{"compound": "ordered In0.5Ga0.5S", "space_group": "P-6m2", "method": "DFT-LDA", "mean electron mass [electron masses]": 0.15}
{"compound": "Chevrel-phase Mo6InSe8", "system": "+2% biaxial strain in the (0001) plane, other dimensions held", "method": "GGA-PBEsol", "density of states within about 0.4 eV of the Fermi level [states/eV per atom]": 0.555, "energy relative to the unstrained cell [meV/atom]": 5.050, "mean in-plane stress, positive in tension [GPa]": 1.948}
{"compound": "Y2VPO8", "space_group": "I-4m2", "system": "-3% biaxial strain in the (001) plane, other dimensions held", "method": "r2SCAN meta-GGA", "mean distance to the nearest neighbour [Å]": 1.714, "shortest distance from P to its first shell of neighbours [Å]": 1.534, "longest distance from P to its first shell of neighbours [Å]": 1.534}
{"compound": "WNbS3Se", "system": "ultrathin sheet, +1.5% uniaxial strain in its plane, at right angles to a shortest lattice vector", "method": "r2SCAN meta-GGA", "density of states within about 0.2 eV of the Fermi level [states/eV per atom]": 0.467}
{"compound": "Sn3Si", "space_group": "P3m1", "system": "-3% biaxial strain in the (0001) plane, other dimensions held", "method": "GGA-PBE", "energy relative to the unstrained cell [meV/atom]": 22.42, "mean in-plane stress, positive in tension [GPa]": -3.656}
{"compound": "AgCu", "space_group": "P4/mmm", "system": "-3% uniaxial strain along [001]", "method": "GGA-PBEsol", "remark": "doubtful: the k-mesh, or the interpolation on it, may be too coarse", "energy relative to the unstrained cell [meV/atom]": 3.234, "uniaxial stress, positive in tension [GPa]": -1.418}
{"compound": "ordered W0.5Mo0.5S2", "space_group": "P-6m2", "system": "+1.2% biaxial strain in the (0001) plane", "method": "PBE+D3(BJ)", "lowest optical phonon at the zone centre (negative if imaginary) [cm⁻¹]": 33.35, "mean electronic relative permittivity": 12.33, "long-wavelength refractive index (mean over directions)": 3.512}
{"compound": "antifluorite Mg2Pb", "method": "r2SCAN meta-GGA", "volume [Å³ per atom]": 26.4, "measured": "volume 26.38 Å³/atom (293 K, diffraction)"}
{"compound": "1T-VTe2", "space_group": "P-3m1", "method": "r²SCAN+rVV10", "net moment [μB per atom]": 0.43}
{"compound": "AlBN2", "space_group": "P-4m2", "method": "DFT-LDA", "calculated band gap [eV]": 2.97}
{"compound": "ordered HfGe0.5Si0.5O4", "space_group": "Pm", "method": "MACE-MPA-0 (machine-learned potential)", "energy of formation [eV per atom]": -2.89}
{"compound": "ordered Sc0.4In0.4Al0.2N", "space_group": "R3m", "method": "GGA-PBEsol", "mean electron mass [electron masses]": 0.40}
{"compound": "K3In3Bi2 intermetallic", "space_group": "P-6m2", "method": "r²SCAN+D3(BJ)", "calculated band gap [eV]": 0.00}
{"compound": "ordered AlAs0.5Sb0.5", "space_group": "P3m1", "method": "PET-MAD-S 1.6 (machine-learned potential)", "remark": "without LO-TO splitting", "top optical phonon [cm⁻¹]": 351}
{"compound": "RuNi3Si8", "space_group": "P4/mmm", "method": "MACE-MPA-0 (machine-learned potential)", "bulk modulus [GPa]": 167}
{"compound": "tin hafnium oxide SnHf2O6", "space_group": "C2", "method": "GGA-PBEsol", "shear modulus (Hill average) [GPa]": 7.97, "Young's modulus (Hill average) [GPa]": 14.34, "Poisson's ratio (Hill average)": -0.101, "longitudinal speed of sound in a polycrystal [km/s]": 1.792, "transverse speed of sound in a polycrystal [km/s]": 1.324}
{"compound": "Zn3STe2", "space_group": "Cm", "system": "+1.5% biaxial strain in the (010) plane", "method": "GGA-PBE", "lattice constant a [Å]": 7.362, "lattice constant b [Å]": 12.45, "lattice constant c [Å]": 7.361, "density [g/cm³]": 5.043, "mean distance to the nearest neighbour [Å]": 2.500, "shortest distance from Te to its first shell of neighbours [Å]": 2.606}
{"compound": "TaWO4", "space_group": "P-6m2", "system": "-1.5% biaxial strain in the (0001) plane", "method": "optB86b-vdW", "calculated band gap [eV]": 0.00}
{"compound": "Hf2ZrNbO8", "space_group": "Pmm2", "method": "DFT-LDA", "lattice constant a [Å]": 3.526, "lattice constant b [Å]": 3.527, "lattice constant c [Å]": 10.07, "density [g/cm³]": 8.868, "mean distance to the nearest neighbour [Å]": 2.045, "shortest distance from Hf to its first shell of neighbours [Å]": 2.051}
{"compound": "8H-SiC", "space_group": "P63mc", "system": "+0.5% uniaxial strain along [1-100]", "method": "GGA-PBE", "calculated band gap [eV]": 1.75, "measured": "unstrained SiC (8H, P63mc): band gap 2.86 eV (indirect, exciton gap)"}
{"compound": "TaMn2 Laves phase", "method": "revTPSS", "volume [Å³ per atom]": 12.7, "measured": "volume 13.26 Å³/atom (diffraction)"}
{"compound": "GeBiSbSe4", "space_group": "I-4m2", "method": "HSE06 hybrid DFT", "calculated band gap [eV]": 0.00}
{"compound": "PdNi3GeSi3", "space_group": "Pm", "method": "GGA-PBE", "volume [Å³ per atom]": 13.4}
{"compound": "ScNbH2", "space_group": "Pmmm", "system": "+2.4% uniaxial strain along [100], other dimensions held", "method": "GGA-PBEsol", "density of states within about 0.2 eV of the Fermi level [states/eV per atom]": 0.482, "energy relative to the unstrained cell [meV/atom]": 4.889, "uniaxial stress, positive in tension [GPa]": 5.420}